First-principles data

Crystal; Space group; Case; Method; Remark; Result; observed
InSbSeTe2; -; sheet; HSEsol; doubtful; EA 5.15 eV; -
orthorhombic hafnium nickel germanide (Hf3Ni2Ge3); Cmcm, No. 63; -; DFT-PBE; -; ΔEf -0.70 eV per atom; -
Be2Sc; Fd-3m; at 9 GPa; DFT-r2SCAN; doubtful; electronic density of states near the Fermi level (within about 0.2 eV) 0.411 states/eV per atom; -
WSTe; -; sheet, -1% biaxial strain in its plane; PBE0@PBE; doubtful; IP 4.97 eV; -
monoclinic ordered In0.75Al0.25P0.25As0.75; Pm, No. 6; -; PET-OMAD-S (machine-learned potential); -; cell volume per atom 26.1 Å^3/atom; -
MgCu2-type CaAl2; -; at 0.5 GPa; CHGNet 0.3.0 (machine-learned potential); -; cell volume per atom 21.2 Å^3/atom; CaAl2 (Fd-3m) at ambient pressure: volume 21.49 Å³/atom (diffraction)
hexagonal ordered ZnS0.5Se0.5; P6_3mc, No. 186; +2% biaxial strain in the (0001) plane; PET-OMat-S (machine-learned potential); -; cell volume per atom 22.5 Å^3/atom; -
trigonal YTiSO6; P312, No. 149; -; MACE-MPA-0 (machine-learned potential); -; cell volume per atom 11.3 Å^3/atom; -
monoclinic ordered AlAs0.875Sb0.125; Pm, No. 6; +1.2% uniaxial strain along [010]; TPSS; -; electron effective mass 0.30 m0; -
monoclinic KFeSSe; Cc, No. 9; -; WC; not the ground state; net magnetic moment μ 0.66 μB/atom; -
BaCaTi2O6; P4/mmm; +1.5% biaxial strain in the (001) plane, other dimensions held; DFT-PBEsol; without LO-TO splitting; maximum zone-center phonon frequency (no LO-TO splitting) 760 cm⁻¹; -
AuCuPdSn; P3m1; -; DFT-r2SCAN; doubtful: it includes the strain energy of another functional's geometry; ΔEf -0.02 eV per atom; -
rhombohedral magnesium ruthenium arsenide (MgRuAs2); R3m, No. 160; on the lattice of MgRuP2; DFT-PBE; -; "average nearest-neighbor distance 2.343 angstrom; average distance from the As site to its first coordination shell 2.380 angstrom"; -
trigonal ZrGeSi2O8; P3m1, No. 156; -; SCAN; doubtful: it includes the strain energy of another functional's geometry; ΔEf -2.72 eV per atom; -
Sb4Se3Te3; -; sheet, -1.5% biaxial strain in its plane; DFT (LDA); -; electron effective mass 0.12 m0; -
triclinic silver manganese vanadium fluoride (Ag6MnV2F18); P-1, No. 2; -; DFT-r2SCAN; -; maximum local spin moment 2.870 Bohr magnetons; -